DFT results

| Formula | Symmetry | Case | Method | Remark | Result | lab value |
|---|---|---|---|---|---|---|
| ordered ZrGe0.5Si0.5O4 | #47 | - | LDA | - | hole mass (harmonic mean over directions) 2.119 m_e | - |
| c-BN | - | (001) in-plane biaxial strain of +2% | CHGNet 0.3.0 (machine-learned potential) | - | volume 6.0 Å³/atom | unstrained BN (F-43m): volume 5.91 Å³/atom (diffraction) |
| ordered AlP0.6As0.4 | #119 | - | GFN1-xTB (tight binding) | without LO-TO splitting | highest zone-center phonon 425 cm-1 | - |
| Sr3Hf2SnO9 | #164 | (0001) in-plane biaxial strain of +0.8% | WC | - | electron effective mass 0.38 m_e | - |
| Ti2PtNiSi2 | #11 | - | SevenNet-l3i5 (machine-learned potential) | - | volume 14.1 Å³/atom | - |
| TiTaSi4 | #22 | (001) in-plane biaxial strain of -4.5% | PBE | - | lattice constant a 4.602 Å; lattice constant b 7.960 Å; lattice constant c 8.817 Å; density 7.016 g/cm³; mean distance to the nearest neighbour 2.540 Å; shortest distance from Ta to its first shell of neighbours 2.596 Å | - |
| ScSbSe3 | - | free-standing 2D crystal | AM05 | doubtful: it includes the strain energy of another functional's geometry | formation energy -1.00 eV/atom | - |
| SrCrO4 | #141 | - | PBEsol | - | formation energy -2.47 eV/atom | SrCrO4 (monoclinic, P21/c): formation enthalpy -1435 kJ/mol |
| MoSeTe | #187 | - | MACE-MPA-0+D3(BJ) (machine-learned potential) | - | shear modulus (Hill average) 26.37 GPa; Young's modulus (Hill average) 66.93 GPa; elastic constant C11 133.9 GPa; elastic constant C12 33.78 GPa; elastic constant C13 19.24 GPa; elastic constant C33 59.64 GPa | - |
| Li2IrO3 | #12 | - | PET-OMat-S (machine-learned potential) | - | shear modulus (Hill average) 19.89 GPa; Young's modulus (Hill average) 51.99 GPa; Poisson's ratio (Hill average) 0.307; longitudinal speed of sound in a polycrystal 3.666 km/s; transverse speed of sound in a polycrystal 1.934 km/s; elastic Debye temperature 272.2 K | - |
| Pt3CuAl4 | #146 | - | TPSS | - | density of states within about 0.2 eV of the Fermi level 0.236 states/eV per atom | - |
| SrTiO3 | P4/mbm | +1.6% biaxial strain in the (110) plane | PBEsol | - | energy relative to the unstrained cell 6.657 meV/atom; mean in-plane stress, positive in tension 5.745 GPa | - |